r²SCAN+rVV10 gives Na2BiInSe4 (P2/m, no. 10) a b-axis electron effective mass of 0.21 m_e, an electron effective mass along the a axis of 0.24 m_e and an effective electron mass along c* of 0.28 m_e. r²SCAN+rVV10 predicts that In3AsSe3 (Cm, no. 8) has a d_NN(In–Se) of 2.52 Å and a d_NN(In–As) of 2.60 Å. DFT (r2SCAN) predicts that Mg2Pt3Ge (P63/mmc, no. 194) has an average atomic basin volume of magnesium from Bader analysis of 6.1 Å^3, an average atomic basin volume of platinum from Bader analysis of 24.2 Å^3 and an average atomic basin volume of germanium from Bader analysis of 14.3 Å^3. r²SCAN+rVV10 predicts that SiS (Cmc21, no. 36) has a formation enthalpy of -0.5 eV/atom. DFT (r2SCAN) gives PrCo2B2C (I4/mmm, no. 139) an average atomic basin volume of praseodymium from Bader analysis of 17.0 Å^3, an average atomic basin volume of cobalt from Bader analysis of 12.1 Å^3, an average atomic basin volume of boron from Bader analysis of 7.1 Å^3 and an average atomic basin volume of carbon from Bader analysis of 13.5 Å^3. r²SCAN+rVV10 gives Ca5As8 (C2/m, no. 12) a shear modulus of 35.0 GPa, a Young's modulus of 85.2 GPa, a transverse contraction ratio of 0.22, a ρ_calc of 4.07 g/cm^3, a B of 50.4 GPa and an elastic anisotropy (universal index) of 0.46. r²SCAN shifted to the HSE06 gap predicts that Li2CdZrSe4 (P2/m, no. 10) has a real part of the refractive index at 589 nm with the electric field 30° off the a axis of 3.05, a b-axis refractive index at 589 nm of 3.41 and a refractive index (589 nm, 10° from c) of 3.68. DFT (r2SCAN) predicts that SrAl2O4 (Pnma, no. 62) has a number of electrons in occupied 3p states per Al atom of 0.7, an Al 3p-band center vs. VBM (occupied states) of -3.39 eV, a number of electrons in occupied 2p states per O atom of 5.2 and an O 2p-band center vs. VBM (occupied states) of -2.26 eV. r²SCAN+rVV10 shifted to the HSE06 gap gives C13H13CuN3O3 (P21) a refractive index n (λ → ∞) of 1.77, an optical permittivity ε_opt of 3.15, an index of refraction at 589 nm of 1.83, a long-wavelength refractive-index anisotropy of 0.342, a 589 nm birefringence of 0.379 and an Abbe number of 18. DFT (r2SCAN) gives Ti12GaAl3 (Pmmm) a maximum spin moment within an atomic sphere of 0.66 Bohr magnetons. DFT (r2SCAN) gives Fr2LiGaF6 (P-3m1, no. 164) a principal EFG component V_zz at the Ga site of -1.93 ×10²¹ V/m², an asymmetry parameter η of the Ga EFG tensor of 0.00, a magnitude of C_Q(Ga) of 7.96 MHz, a highest NQR transition frequency for Ga of 3.98 MHz, a principal EFG component V_zz at the F site of 7.94 ×10²¹ V/m² and an asymmetry parameter η of the F EFG tensor of 0.25. As measured, LiC6 (P6/mmm) has a Debye temperature of 590 K (calorimetric, low-temperature specific heat). DFT (r2SCAN) gives stage-1 LiC6 (remark: metallic, and in good metals electrons carry most of the heat) a Wiedemann–Franz estimate of κ_e at T = 300 K of 220 W/(m K), a bulk-to-shear modulus ratio of 1.28, a longitudinal sound velocity of 12.2 km/s, a transverse speed of sound of 7.53 km/s, an average speed of sound of 8.31 km/s, a T_D of 1214 K and a minimum lattice contribution to the thermal conductivity of 3.7 W/(m K).